Simulation summary

| Formula | Symmetry | System | Theory | Result | observed |
|---|---|---|---|---|---|
| molybdenum sesquioxide | #167 | temperature: 300, grain: 20 | Boltzmann equation in PET-OMat, on a structure that the potential relaxed and DFT didn't | mean lattice thermal conductivity in grains of 20 nm at 300 K by the Boltzmann equation in a learned potential 6.82 W/(m K) | - |
| potassium pentavanadate | #157 | - | HSE06, on the structure from r2SCAN | electronic permittivity in HSE06 3.73 | - |
| Ga<sub>2</sub>ZnSiN<sub>4</sub> | #121 | - | r2SCAN | formation energy -0.79 eV/atom | - |
| MoTaN | #129 | - | Meep, on r2SCAN | wire-grid extinction ratio at 365 nm 51.7 dB; wire-grid transmittance at 365 nm 60 % | - |
| NbTiO<sub>4</sub> | #7 | - | r2SCAN+U | volume 11.3 Å³/atom | - |
| SrTi2SnO6 | R3m | - | r2SCAN | magnetic moment 0.00 μB/atom | - |
| alpha-gallia | #167 | - | HSE06 | volume 9.6 Å³/atom | Ga2O3 (C2/m): volume = 10.44 Å³/atom (273 K, diffraction) |
| KNbO2F | P4/mmm | - | r2SCAN | bulk modulus 143 GPa | - |
| V<sub>3</sub>Nb<sub>5</sub>Ba<sub>2</sub>O<sub>12</sub> | #65 | double counting: fixed, kelvin: 600 | r2SCAN+DMFT at 600 K with a fixed double counting | magnetic ions' share of the states at the poorer edge of the gap by DMFT, taken as 0 if there is no gap or a wide band sets it 0.00 % | - |
| PbSbPS | #160 | - | r2SCAN | shear modulus 23 GPa; Young's modulus 57 GPa | - |
| VNbLaBaO<sub>6</sub> | #113 | double counting: fixed, kelvin: 600, wavelength: 555 | r2SCAN+DMFT at 600 K with no U on the anions and a fixed double counting | paramagnet's gap in DMFT's optics 0.0 eV; daylight transmittance of a metal's 10 nm film by DMFT 83 % | - |
| CCTO | #204 | - | r2SCAN+U with the gap of HSE06, with independent particles | film's extinction coefficient k at 248 nm 1.14; film's refractive index n at 248 nm 2.84 | - |